Calculated properties

* ZnBeRb2P2 (Pmma): DFT-r2SCAN density 3.50 g/cm³, energy above competing phases 55 meV/atom, cohesive energy 2.77 eV/atom
* ordered LiTa0.5Nb0.5O2 (Amm2): r²SCAN+rVV10 bulk modulus 175 GPa
* cubic barium manganese trioxide: DFT-HSE06 theoretical band gap 1.65 eV
* NiLaO3 (R-3): DFT-r2SCAN volume 11.5 Å³/atom; vs observed: NiLaO3 (R-3c): volume 11.25 Å³/atom (diffraction)
* WPN (P3m1): DFT-HSE06 volume 12.1 Å³/atom
* LiNaSiB3 (P63mc): DFT-r2SCAN elongation of the equilibrium shape 1, share of the equilibrium shape on its main form of face 81 %
* Na2La2Ag(BO3)3 (Ima2): DFT-r2SCAN energy of formation -2.68 eV/atom
* CuBaLi (P4/nmm): DFT-r2SCAN theoretical band gap 0.00 eV